First-principles data

DFT-PBEsol gives Fe₄PtNi₃ in C2/m ((001) plane strained biaxially by -1%) a cell length a of 8.729 angstrom, a cell parameter along the b axis of 5.002 angstrom, a cell length c of 4.417 angstrom, a ρ_calc of 10.90 g/cm3, a mean nearest-neighbour distance of 2.476 angstrom and a distance from platinum to the closest atom in its first coordination shell of 2.501 angstrom. DFT-PBE predicts that YAl₃O₆ in R3 (+2.4% [0001] uniaxial strain, lateral dimensions fixed) has a calculated band gap of 5.1 eV. HSE06@PBE predicts that a 2D sheet of ordered GeS₀.₂₅Se₀.₂₅Te₀.₅ (+0.8% in-plane biaxial strain) has an E_vac − E_VBM of 4.7 eV. GFN1-xTB (tight binding) predicts that B₆N₅Sb in Amm2 has a mean atomic volume of 10 Å^3/atom. DFT-r2SCAN predicts that Sn2GeSi3N8 in Pm (+2.4% uniaxial strain along [001]) has an average electron effective mass of 0.34 m_e. DFT-PBE predicts that Ca3Cu2O4Cl2 in I4/mmm (+0.5% biaxial strain in the (001) plane) has a strain component in the direction normal to (001) of -0.853 %. DFT (LDA) gives Zn₃CTe in Pmmm (at p = 16 GPa) a mean atomic volume of 14 Å^3/atom. DFT-PBE gives YSiGeNbO₈ in I4̄m2 a hole eff. mass (directional harmonic avg.) of 2.721 m_e. PBEsol+U gives Cu2InAlO4 in P2/m (-2.4% biaxial strain in the (001) plane) (remark: doubtful) a hole eff. mass (directional harmonic avg.) of 1.201 m_e. PET-OMat-S (machine-learned potential) gives Nb2Si2CGe3 in Amm2 a mean atomic volume of 19 Å^3/atom. PET-OMat-S (machine-learned potential) gives W₂TaSi₆ in C2/m an E_form of -0.4 eV/atom. SevenNet-l3i5 (machine-learned potential) gives BiRuO₃ in R3c an incompressibility of 138 GPa. DFT-r2SCAN predicts that VTa₂NbN₄ in P3m1 (at p = 4.5 GPa) has a mean atomic volume of 12 Å^3/atom. DFT-PBEsol gives Fe₃PtNi₄ in P4/mmm a cell length a of 5.060 angstrom, a cell length c of 3.567 angstrom, a ρ_calc of 10.86 g/cm3, a mean nearest-neighbour distance of 2.502 angstrom, a distance from platinum to the closest atom in its first coordination shell of 2.530 angstrom and a longest Pt bond length in the first coordination shell of 2.550 angstrom. PBE+U predicts that Ca₃FeTa₂O₉ in C2 has an E_form of -3.2 eV/atom. HSEsol predicts that In3GaSe3S in P3m1 (-1.5% biaxial strain in the (0001) plane) has a calculated band gap of 1.4 eV. DFT-PBEsol gives Cd₆S₅Se in P4̄m2 an E_form of -0.6 eV/atom. DFT-r2SCAN gives LuCuSSe in I4₁md a mean atomic volume of 20 Å^3/atom. DFT-PBE predicts that ilmenite-type MnNiO₃ in R3̄ (uniaxial strain ε = +3% along [11̄00]) (remark: not the ground state) has an average lateral strain of -0.938 %. DFT-PBEsol gives Cd4SeTe3 in Pmm2 an E_form of -0.4 eV/atom. DFT-PBEsol gives ordered K₀.₅Li₀.₅TaO₃ in R3 a mean atomic volume of 12 Å^3/atom. HSE06@PBE predicts that AlBN₂ in C2/m (at p = 1.5 GPa) has a calculated band gap of 4.4 eV. DFT-PBE gives Sn2Ge2STe3 in Cm an E_form of -0.2 eV/atom. WC gives zinc-blende Sn₀.₅Ge₀.₅ an E_form of 0.0 eV/atom. RPBE+SOC predicts that ordered AgTa₀.₅Nb₀.₅S₃ in P4/m (at p = 6 GPa) has a density of electronic states g(E) within roughly 0.2 eV on either side of the Fermi level of 0.218 states/eV per atom. DFT-PBE predicts that CeLaRu4 in F-43m (at 8 GPa) (remark: doubtful) has a density of electronic states g(E) within roughly 0.2 eV on either side of the Fermi level of 0.924 states/eV per atom. PET-MAD-S 1.6 (machine-learned potential) predicts that In₂CS in R3m has a lowest zone-center optical phonon frequency (negative if imaginary) of 70.21 cm^-1. GFN1-xTB (tight binding) gives AlB₅N₆ in Amm2 (remark: doubtful: it relaxed to a cell whose proportions differ from the given one's by over 8%) a hole eff. mass (directional harmonic avg.) of 1.802 m_e. DFT-PBEsol gives CoNi2Si6 in P-3m1 (-2.4% uniaxial strain along [0001]) a cell length a of 3.803 angstrom, a cell length c of 9.018 angstrom, a ρ_calc of 5.070 g/cm3, a mean nearest-neighbour distance of 2.270 angstrom, a distance from cobalt to the closest atom in its first coordination shell of 2.230 angstrom and a longest Co bond length in the first coordination shell of 2.301 angstrom. DFT-PBEsol gives ilmenite NaNbO₃ a ρ_calc of 4.269 g/cm3, a mean nearest-neighbour distance of 1.976 angstrom, a cell length a of 5.320 angstrom, a cell length c of 15.60 angstrom and a shortest interatomic distance involving Nb of 1.881 angstrom. In the lab, it shows a = 5.335, c = 15.611 Å (powder, Powder X-ray Rietveld refinement). In the lab, NaNbO3 (perovskite type) shows a density of 4.556 g/cm³ (X-ray cell volume). SCAN gives ZrSi₂O₆ in C222 a calculated band gap of 5.5 eV. rigid-ion Morse (force field) gives ordered Zr₀.₇₅Ti₀.₂₅O₂ in P4/mmm a mean atomic volume of 11 Å^3/atom.